Computed values

formula & space group & system & experimental value & method & remark & computed E$_{gap}$ [eV] \\
\hline
rhombohedral ordered Mg$_{0.5}$Cd$_{0.5}$S & R$\bar{3}$m & - & - & PBE0@PBE & - & 3.03 \\
Cu2CN2 & I4/mmm & - & - & B3LYP & - & 2.08 \\
trigonal Sn$_2$GeAl$_5$ & P3m1 & - & - & DFT (r2SCAN) & - & 0.00 \\
GaAl2N2P & P21 & +2% uniaxial strain along [100] & - & HSE06@PBE & - & 3.53 \\
monoclinic NbPtS$_4$ & C2/m & at 1 gigapascals & - & optB88-vdW & - & 0.00 \\
monoclinic MnPS$_3$ & C2/m & [010] axis strained by +1.5%, remaining dimensions unchanged & unstrained MnPS3 (layered MPS3 structure, C2/m): band gap 2.94 eV (5 K, optical) & DFT (LDA) & - & 1.08 \\
orthorhombic Pb$_2$ZrSnO$_6$ & Pmm2 & - & - & HSE06@PBE & doubtful: the k-points may have missed a band edge, or a crossing of bands & 3.92 \\
ZrTiS$_2$Se$_2$ & - & two-dimensional (2D) nanosheet & - & hybrid DFT (HSE06) & doubtful: the step to a band edge, which was taken from another method's bands, may not hold here & 0.61 \\